Ba2Ag2AsP (P-6m2, no. 187) by HSE06 hybrid DFT -> electronic contribution to the dielectric constant 10.4, optical index n 3.22, birefringence δ 0.635, sub-bandgap reflectance 0.277, electronic polarisability 28.8 Å³ per formula unit
Mg14CoMnO16 (P4/mmm) by HSE06 hybrid DFT -> electronic contribution to the dielectric constant 3.18, optical index n 1.78, birefringence δ 0.015, sub-bandgap reflectance 0.079, electronic polarisability 30.4 Å³ per formula unit
manganese metatitanate (R3c, no. 161) by r2SCAN+U and HSE06 -> electronic contribution to the dielectric constant 5.19, ionic dielectric constant 24.3, optical index n 2.28, birefringence δ 0.151, sub-bandgap reflectance 0.152, electronic polarisability 7.49 Å³ per formula unit; vs expt.: MnTiO3 (pyrophanite): refractive index = 2.48 (at 589 nm, anisotropic crystal); MnTiO3 (pyrophanite, R-3): size of the birefringence = 0.27 (at 589 nm)
RbY3F10 (Fm-3m, no. 225) by r2SCAN meta-GGA -> electronic contribution to the dielectric constant 2.38, ionic dielectric constant 5.93, optical index n 1.54, birefringence δ 0.000, sub-bandgap reflectance 0.046, electronic polarisability 14.6 Å³ per formula unit
C8H6CdCl2N4 (Cmcm) by HSE06 hybrid DFT -> electronic contribution to the dielectric constant 3.07, optical index n 1.75, birefringence δ 0.351, sub-bandgap reflectance 0.075, electronic polarisability 24.4 Å³ per formula unit
BaSn2O3 (Cmcm) by r2SCAN meta-GGA -> electronic contribution to the dielectric constant 5.46, ionic dielectric constant 7.84, optical index n 2.34, birefringence δ 0.225, sub-bandgap reflectance 0.160, electronic polarisability 17.8 Å³ per formula unit
Sr2VO3(PO4) (Cm, no. 8) by r2SCAN meta-GGA -> electronic contribution to the dielectric constant 2.94, ionic dielectric constant 4.74, optical index n 1.71, birefringence δ 0.039, sub-bandgap reflectance 0.069, electronic polarisability 16.1 Å³ per formula unit
BaRuSbO6 (P312) by r2SCAN and HSE06 -> electronic contribution to the dielectric constant 4.15, ionic dielectric constant 8.34, optical index n 2.04, birefringence δ 0.357, sub-bandgap reflectance 0.117, electronic polarisability 17.0 Å³ per formula unit
MnGaO3 (Cmcm, no. 63) by r2SCAN+U and HSE06 -> electronic contribution to the dielectric constant 4.43, ionic dielectric constant 9.16, optical index n 2.11, birefringence δ 0.303, sub-bandgap reflectance 0.127, electronic polarisability 6.69 Å³ per formula unit
Cr3B7O13F (F-43c, no. 219) by r2SCAN+U and HSE06 (remark: has imaginary modes) -> electronic contribution to the dielectric constant 2.95, optical index n 1.72, birefringence δ 0.000, sub-bandgap reflectance 0.070, electronic polarisability 20.7 Å³ per formula unit, max. polar LO freq. 1278 cm-1
KBPO4F (Cc) by r2SCAN meta-GGA -> electronic contribution to the dielectric constant 2.24, ionic dielectric constant 2.93, optical index n 1.50, birefringence δ 0.029, sub-bandgap reflectance 0.040, electronic polarisability 7.21 Å³ per formula unit
Pb2(BO3)F (P6_3/m, no. 176) by HSE06 hybrid DFT -> electronic contribution to the dielectric constant 3.78, optical index n 1.94, birefringence δ 0.111, sub-bandgap reflectance 0.103, electronic polarisability 12.9 Å³ per formula unit
lanthanum orthotantalate (C2/c, no. 15) by HSE06 hybrid DFT -> electronic contribution to the dielectric constant 4.07, optical index n 2.02, birefringence δ 0.092, sub-bandgap reflectance 0.114, electronic polarisability 10.0 Å³ per formula unit; vs expt.: LaTaO4 (monoclinic P21/c): electronic permittivity = 4.63 (ceramic, 300 K, infrared reflectivity fit)
InAlCl4 (Pnma, no. 62) by HSE06 hybrid DFT -> electronic contribution to the dielectric constant 3.07, optical index n 1.75, birefringence δ 0.051, sub-bandgap reflectance 0.075, electronic polarisability 16.5 Å³ per formula unit
Pb2PdCl6 (P2_1/c, no. 14) by HSE06 hybrid DFT -> electronic contribution to the dielectric constant 4.57, optical index n 2.14, birefringence δ 0.093, sub-bandgap reflectance 0.132, electronic polarisability 29.3 Å³ per formula unit
SrAg2S2 (P-3m1, no. 164) by HSE06 hybrid DFT -> electronic contribution to the dielectric constant 5.80, optical index n 2.41, birefringence δ 0.013, sub-bandgap reflectance 0.171, electronic polarisability 16.4 Å³ per formula unit
AgHgSBr (Pmma, no. 51) by r2SCAN and r2SCAN+rVV10 (remark: has imaginary modes) -> electronic contribution to the dielectric constant 5.46, optical index n 2.34, birefringence δ 0.057, sub-bandgap reflectance 0.160, electronic polarisability 14.9 Å³ per formula unit, max. polar LO freq. 345 cm-1
Nd3NS3 (Pnma, no. 62) by r2SCAN meta-GGA -> electronic contribution to the dielectric constant 6.63, ionic dielectric constant 12.1, optical index n 2.57, birefringence δ 0.054, sub-bandgap reflectance 0.194, electronic polarisability 25.4 Å³ per formula unit
Cu(C4H4N2)(SCN) (P2_1, no. 4) by r2SCAN and r2SCAN+rVV10 -> electronic contribution to the dielectric constant 3.80, ionic dielectric constant 0.81, optical index n 1.95, birefringence δ 0.470, sub-bandgap reflectance 0.104, electronic polarisability 18.1 Å³ per formula unit
Nd3Sb5O12 (I-43m, no. 217) by HSE06 hybrid DFT -> electronic contribution to the dielectric constant 4.33, optical index n 2.08, birefringence δ 0.000, sub-bandgap reflectance 0.123, electronic polarisability 42.3 Å³ per formula unit
BaYAgS3 (P2_1/m, no. 11) by HSE06 hybrid DFT -> electronic contribution to the dielectric constant 5.38, optical index n 2.32, birefringence δ 0.125, sub-bandgap reflectance 0.158, electronic polarisability 21.2 Å³ per formula unit
Ag5ScF8 (C2, no. 5) by HSE06 hybrid DFT -> electronic contribution to the dielectric constant 2.85, optical index n 1.69, birefringence δ 0.051, sub-bandgap reflectance 0.066, electronic polarisability 18.6 Å³ per formula unit
BaCu2Te2 (Pnma, no. 62) by r2SCAN and r2SCAN+rVV10 -> electronic contribution to the dielectric constant 10.5, ionic dielectric constant 5.71, optical index n 3.23, birefringence δ 0.210, sub-bandgap reflectance 0.278, electronic polarisability 23.0 Å³ per formula unit
NiGeO3 (Pmma, no. 51) by r2SCAN+U and HSE06 (remark: has imaginary modes) -> electronic contribution to the dielectric constant 3.72, optical index n 1.93, birefringence δ 0.068, sub-bandgap reflectance 0.101, electronic polarisability 6.28 Å³ per formula unit, max. polar LO freq. 877 cm-1
Cs3TaS4 (Pnma, no. 62) by HSE06 hybrid DFT -> electronic contribution to the dielectric constant 3.43, optical index n 1.85, birefringence δ 0.015, sub-bandgap reflectance 0.089, electronic polarisability 30.2 Å³ per formula unit
CaLaMo2O8 (I-4, no. 82) by r2SCAN+U and HSE06 -> electronic contribution to the dielectric constant 4.20, ionic dielectric constant 10.9, optical index n 2.05, birefringence δ 0.022, sub-bandgap reflectance 0.118, electronic polarisability 20.2 Å³ per formula unit
La3Mo4O16F (P-1, no. 2) by HSE06 hybrid DFT -> electronic contribution to the dielectric constant 3.48, optical index n 1.86, birefringence δ 0.083, sub-bandgap reflectance 0.091, electronic polarisability 40.1 Å³ per formula unit
double perovskite Ca2CoReO6 by PBEsol+U -> electronic contribution to the dielectric constant 8.36, ionic dielectric constant 13.8, optical index n 2.89, birefringence δ 0.278, sub-bandgap reflectance 0.236, electronic polarisability 19.3 Å³ per formula unit
perovskite TmVO3 by HSE06 hybrid DFT -> electronic contribution to the dielectric constant 4.64, optical index n 2.15, birefringence δ 0.067, sub-bandgap reflectance 0.134, electronic polarisability 7.12 Å³ per formula unit
SrLaMnSnO6 (P1, no. 1) by r2SCAN+U and HSE06 -> electronic contribution to the dielectric constant 4.45, ionic dielectric constant 15.3, optical index n 2.11, birefringence δ 0.082, sub-bandgap reflectance 0.127, electronic polarisability 16.4 Å³ per formula unit
samarium oxide bromide (P4/nmm, no. 129) by HSE06 hybrid DFT -> electronic contribution to the dielectric constant 4.07, optical index n 2.02, birefringence δ 0.103, sub-bandgap reflectance 0.114, electronic polarisability 7.41 Å³ per formula unit
CdPtF6 (R-3, no. 148) by r2SCAN meta-GGA -> electronic contribution to the dielectric constant 2.83, ionic dielectric constant 2.32, optical index n 1.68, birefringence δ 0.044, sub-bandgap reflectance 0.065, electronic polarisability 9.98 Å³ per formula unit